MgWO4 [C2/m] by r2SCAN+U -> bulk modulus B_0 126 GPa; vs lab value: MgWO4 (wolframite, P2/c): bulk modulus = 160 GPa (powder, high-pressure x-ray diffraction)
NbRuP (niobium ruthenium phosphide) [F4̄3m, #216] by HSE -> formation energy per atom -0.8 eV/atom
ZnAl₂C₂ (zinc aluminum carbide) [I4̄2d, #122] by r²SCAN -> magnetization M 0.0 Bohr magnetons per atom
W₄O₇ (tungsten oxide) [Fd3̄m, #227] by r2SCAN+U -> density 11.60 g cm⁻³, formation energy with respect to competing phases 135 meV atom⁻¹
half-Heusler PtScSb [F4̄3m, #216] by r2SCAN+rVV10 -> density 9.47 g cm⁻³, formation energy with respect to competing phases -250 meV atom⁻¹, energy of cohesion 5.67 eV/atom
Be2VBO6 [C2] by r²SCAN -> density 3.32 g cm⁻³, formation energy with respect to competing phases 163 meV atom⁻¹, energy of cohesion 6.09 eV/atom
zirconium digermanide [Cmcm, #63] by r²SCAN -> magnetization M 0.0 Bohr magnetons per atom
MnNi₄Ga₃ intermetallic [R3̄m, #166] by r²SCAN -> G 53 GPa, elastic modulus 144 GPa
ScHfInN (scandium hafnium indium nitride) [P6̄m2, #187] by GGA-PBEsol -> resistivity ρ at 300 K 12 μΩ·cm
BiSnSe₃ (bismuth tin selenide) [P2₁/m, #11] by r2SCAN+rVV10 -> density 6.55 g cm⁻³, formation energy with respect to competing phases 68 meV atom⁻¹, energy of cohesion 3.20 eV/atom, electronic density of states at the Fermi level N(E_F) 0.32 per eV per atom
HgGa2SiAs4 [I-4], temperature: 300, grain: 50 by Boltzmann equation in PET-MAD, on a structure that the potential relaxed and DFT didn't -> κ_C/(κ_P + κ_C) at 300 K (phonon BTE, ML potential) 0.90 %, relative weight of the four-phonon channel in the scattering of phonons that carry heat, from MLIP-based Boltzmann transport at 300 K 13.7 %, mean free path above which phonons carry half of the heat at 300 K (Boltzmann transport, machine-learned potential) 165.2 nm, phonon thermal conductivity along a at 300 K from the BTE with MLIP force constants 7.68 W/mK, BTE-calculated LTC along the b axis at 300 K using a machine-learning force field (MLFF) 7.68 W/mK, MLIP-based BTE lattice thermal conductivity along c at 300 K 5.75 W/mK
InAl4Sb5 [I-4], carriers: holes by PBEsol, with HSE06's band energies -> mobility of holes along the most favourable axis, computed using full matrix elements 490 cm2/V·s, basal-plane hole mobility (tetragonal, trigonal or hexagonal crystal) 490 cm2/V·s, c-axis hole mobility (tetragonal, trigonal or hexagonal crystal) 460 cm2/V·s, density-of-states-mass-weighted hole mobility 220 cm2/V·s, momentum scattering time of holes 100 fs, absolute value of the Seebeck coefficient S at p = 10¹⁸ cm⁻³ (p-type, same model) 380 μV/K
Co2AlGe [Fm-3m] by r²SCAN -> density 7.85 g cm⁻³, formation energy with respect to competing phases 56 meV atom⁻¹, energy of cohesion 4.50 eV/atom, electronic density of states at the Fermi level N(E_F) 0.27 per eV per atom
Ti₂Ta intermetallic [P6/mmm, #191] by r²SCAN -> density 8.67 g cm⁻³, formation energy with respect to competing phases 51 meV atom⁻¹, energy of cohesion 5.73 eV/atom, electronic density of states at the Fermi level N(E_F) 0.76 per eV per atom
Sr₂PaP₃ (strontium protactinium phosphide) [Immm, #71] by r²SCAN -> high-frequency dielectric constant ε_∞ (r2SCAN) 10.71
ZnGaAlSiAs4 [I-4], gap: own, wavelength: 589, thickness: 500 by r2SCAN with independent particles and HSEsol's gap -> spread in the absorption edge across light polarizations 0.07 eV, abs. coeff. (589 nm) 0.12 per μm, maximum theoretical power conversion efficiency (PCE) of a solar absorber layer 500 nm thick 14.4 %, independent-particle electronic dielectric constant 9.83